Calculated properties

Formula	Space group	System	Theory	Remark	Result	measured
GaInY₂O₆	P6̄m2	+1% equibiaxial strain in (0001)	PBEsol	-	lattice constant a 3.626 Å; lattice constant c 11.67 Å; density 5.727 g/cm³; mean distance to the nearest neighbour 2.062 Å; shortest distance from Y to its first shell of neighbours 2.284 Å; longest distance from Y to its first shell of neighbours 2.304 Å	-
Cd2MgSe3	I-4m2	-	PBEsol	-	lattice constant a 4.282 Å; lattice constant c 18.00 Å; density 4.889 g/cm³; mean distance to the nearest neighbour 2.603 Å	-
InB₃N₃As	Pmm2	under 1 GPa	PBE+D3(BJ)	-	lattice constant a 2.607 Å; lattice constant b 6.517 Å; lattice constant c 8.201 Å; density 3.148 g/cm³; mean distance to the nearest neighbour 1.553 Å; shortest distance from In to its first shell of neighbours 2.213 Å	-
Ni₂FeMn	C2/m	-1% [100] uniaxial strain	PBE	not the ground state	lattice constant a 8.320 Å; lattice constant b 2.501 Å; lattice constant c 4.359 Å; density 8.468 g/cm³; mean distance to the nearest neighbour 2.500 Å; shortest distance from Mn to its first shell of neighbours 2.501 Å	-
TaNbP₂	P6̄m2	-3% [11̄00] uniaxial strain	PBE	-	lattice constant a 3.258 Å; lattice constant c 6.731 Å; density 8.849 g/cm³; mean distance to the nearest neighbour 2.527 Å; shortest distance from Ta to its first shell of neighbours 2.528 Å; longest distance from Ta to its first shell of neighbours 2.543 Å	-
Ag₄ClI₃	P3m1	+2% [112̄0] uniaxial strain	PBE+D3(BJ)	-	lattice constant a 4.378 Å; lattice constant c 13.95 Å; density 5.979 g/cm³; mean distance to the nearest neighbour 2.780 Å; shortest distance from Cl to its first shell of neighbours 2.630 Å; longest distance from Cl to its first shell of neighbours 2.705 Å	-
Sr3Hf3Al16	C2/m	-3% biaxial strain in the (001) plane	PBE	-	lattice constant a 27.02 Å; lattice constant b 4.357 Å; lattice constant c 7.625 Å; density 4.568 g/cm³; mean distance to the nearest neighbour 2.682 Å; shortest distance from Al to its first shell of neighbours 2.492 Å	-
ZnMn₄O₈	C2/m	+2.4% equibiaxial strain in (001)	PBE	-	lattice constant a 10.24 Å; lattice constant b 5.995 Å; lattice constant c 6.022 Å; density 4.513 g/cm³; mean distance to the nearest neighbour 1.960 Å; shortest distance from O to its first shell of neighbours 1.921 Å	-
ZrHfGe₂O₈	Pmm2	-	PBE+D3(BJ)	-	lattice constant a 3.375 Å; lattice constant b 3.508 Å; lattice constant c 10.82 Å; density 7.037 g/cm³; mean distance to the nearest neighbour 1.950 Å; shortest distance from Ge to its first shell of neighbours 1.897 Å	-
RuZrSr₂O₆	I4/m	+1.5% equibiaxial strain in (001)	r²SCAN	-	lattice constant a 5.752 Å; lattice constant c 8.052 Å; density 5.779 g/cm³; mean distance to the nearest neighbour 2.135 Å; shortest distance from Ru to its first shell of neighbours 1.970 Å; longest distance from Ru to its first shell of neighbours 2.006 Å	-
SnSiC2	P-4m2	+2.4% biaxial strain in the (001) plane	PBE	-	lattice constant a 3.407 Å; lattice constant c 4.669 Å; density 5.235 g/cm³; mean distance to the nearest neighbour 2.017 Å; shortest distance from Si to its first shell of neighbours 1.964 Å; longest distance from Si to its first shell of neighbours 1.964 Å	-
AlFeCrSb	P2₁	-	PBE	-	lattice constant a 4.917 Å; lattice constant b 5.055 Å; lattice constant c 4.946 Å; density 6.933 g/cm³; mean distance to the nearest neighbour 2.544 Å; β of the conventional cell 90.37 °	-
scandium niobate	P4̄m2	under 10 GPa	PBE	-	lattice constant a 3.472 Å; lattice constant c 5.116 Å; density 5.437 g/cm³; mean distance to the nearest neighbour 2.005 Å; shortest distance from Sc to its first shell of neighbours 2.040 Å; longest distance from Sc to its first shell of neighbours 2.040 Å	-
HfTi3Si8	Amm2	-	r²SCAN	-	lattice constant a 7.166 Å; lattice constant b 3.566 Å; lattice constant c 13.83 Å; density 5.138 g/cm³; mean distance to the nearest neighbour 2.500 Å	-
In₅RhCe	P4/mmm	-1.2% equibiaxial strain in (001)	PBE	-	lattice constant a 4.656 Å; lattice constant c 7.647 Å; density 8.185 g/cm³; mean distance to the nearest neighbour 2.919 Å; shortest distance from In to its first shell of neighbours 2.772 Å; longest distance from In to its first shell of neighbours 3.292 Å	unstrained In5RhCe (tetragonal HoCoGa5 type, P4/mmm): a = 4.653, c = 7.538 Å (single crystal, powder x-ray diffraction)
GaAl₂In₃Cu₆O₁₂	P3̄1m	+2% equibiaxial strain in (0001)	PBE	-	lattice constant a 5.531 Å; lattice constant c 11.54 Å; density 5.659 g/cm³; mean distance to the nearest neighbour 1.922 Å; shortest distance from Al to its first shell of neighbours 2.030 Å; longest distance from Al to its first shell of neighbours 2.030 Å	-
Hf5CN4	R-3m	+0.75% biaxial strain in the (0001) plane	LDA	-	lattice constant a 3.203 Å; lattice constant c 38.56 Å; density 13.97 g/cm³; mean distance to the nearest neighbour 2.243 Å; shortest distance from C to its first shell of neighbours 2.251 Å; longest distance from C to its first shell of neighbours 2.251 Å	-
MnCoNi2	Pmmm	-2% uniaxial strain along [100]	PBEsol	-	lattice constant a 2.413 Å; lattice constant b 3.542 Å; lattice constant c 4.932 Å; density 9.111 g/cm³; mean distance to the nearest neighbour 2.413 Å; shortest distance from Co to its first shell of neighbours 2.413 Å	-
HoCr3Mn4O12	Im-3	-	PBE+U	-	lattice constant a 7.485 Å	-
HfAu2	I4/mmm	-	PBEsol	-	lattice constant a 3.520 Å; lattice constant c 8.651 Å; density 17.74 g/cm³; mean distance to the nearest neighbour 2.870 Å; shortest distance from Hf to its first shell of neighbours 2.875 Å; longest distance from Hf to its first shell of neighbours 2.881 Å	a = 3.52 Å (MoSi2 type)
Pb₂SSe	P4/mmm	-	LDA	-	lattice constant a 4.203 Å; lattice constant c 5.940 Å; density 8.315 g/cm³; mean distance to the nearest neighbour 2.970 Å; shortest distance from Se to its first shell of neighbours 2.970 Å; longest distance from Se to its first shell of neighbours 2.972 Å	-
PdIrGe	P4/nmm	-	PBE	-	lattice constant a 3.901 Å; lattice constant c 6.334 Å; density 12.79 g/cm³; mean distance to the nearest neighbour 2.445 Å	-
sinoite (disilicon dinitride oxide)	-	-1% [001] uniaxial strain	PBEsol	-	lattice constant a 8.943 Å; lattice constant b 5.527 Å; lattice constant c 4.819 Å; density 2.794 g/cm³; mean distance to the nearest neighbour 1.669 Å; shortest distance from N to its first shell of neighbours 1.721 Å	Si2N2O (Cmc21): a = 8.871, b = 5.491, c = 4.85 Å (diffraction, on the paper's own axes); unstrained Si2N2O (sinoite, Cmc21): density = 2.84 g/cm³ (calculated density)
Ga₄FeMnO₈	F4̄3m	-	PBEsol	not the ground state	lattice constant a 8.414 Å; density 5.772 g/cm³; mean distance to the nearest neighbour 1.997 Å; shortest distance from O to its first shell of neighbours 1.992 Å; longest distance from O to its first shell of neighbours 2.012 Å	-
MoReN₂O₂	Pc	-	PBE	-	lattice constant a 5.014 Å; lattice constant b 4.791 Å; lattice constant c 5.230 Å; density 9.325 g/cm³; mean distance to the nearest neighbour 2.017 Å; β of the conventional cell 104.1 °	-
NiCoGeSi	Pm	-2.4% [100] uniaxial strain	PBE	-	lattice constant a 5.150 Å; lattice constant b 3.371 Å; lattice constant c 5.866 Å; density 7.120 g/cm³; mean distance to the nearest neighbour 2.306 Å; shortest distance from Si to its first shell of neighbours 2.271 Å	-
CuGaS2	P3m1	-2% biaxial strain in the (0001) plane	PBEsol	-	lattice constant a 3.675 Å; lattice constant c 6.247 Å; density 4.486 g/cm³; longest distance from S to its first shell of neighbours 2.377 Å; strain normal to the (0001) plane 1.308 %	unstrained CuGaS2 (chalcopyrite, I-42d): density = 4.35 g/cm³
AlInSc₃N₅	I4mm	+3% equibiaxial strain in (110)	PBEsol	-	lattice constant a 3.170 Å; lattice constant c 22.90 Å; density 5.009 g/cm³; mean distance to the nearest neighbour 2.136 Å; shortest distance from N to its first shell of neighbours 2.053 Å; longest distance from N to its first shell of neighbours 2.545 Å	-
GaInSb₂	P3m1	-4.5% [0001] uniaxial strain	PBEsol	-	lattice constant a 4.501 Å; lattice constant c 7.023 Å; density 5.767 g/cm³; mean distance to the nearest neighbour 2.670 Å; shortest distance from Sb to its first shell of neighbours 2.611 Å; longest distance from Sb to its first shell of neighbours 2.767 Å	-
NbHf₂N₃	I4/mmm	-1.2% [001] uniaxial strain	r²SCAN	-	lattice constant a 3.171 Å; lattice constant c 13.36 Å; density 12.16 g/cm³; mean distance to the nearest neighbour 2.190 Å; shortest distance from N to its first shell of neighbours 2.135 Å; longest distance from N to its first shell of neighbours 2.291 Å	-
alpha-quartz BeF2	P3121	-	PBE	-	lattice constant a 4.843 Å; lattice constant c 5.300 Å; density 2.175 g/cm³; mean distance to the nearest neighbour 1.574 Å	a = 4.75, c = 5.188 Å (quartz type); BeF2 (amorphous, vitreous): density = 2 g/cm³
AlVO₃	R32	+1.5% equibiaxial strain in (0001)	PBEsol	-	lattice constant a 4.992 Å; lattice constant c 13.02 Å; density 4.465 g/cm³; mean distance to the nearest neighbour 1.930 Å; shortest distance from V to its first shell of neighbours 1.973 Å; longest distance from V to its first shell of neighbours 2.071 Å	-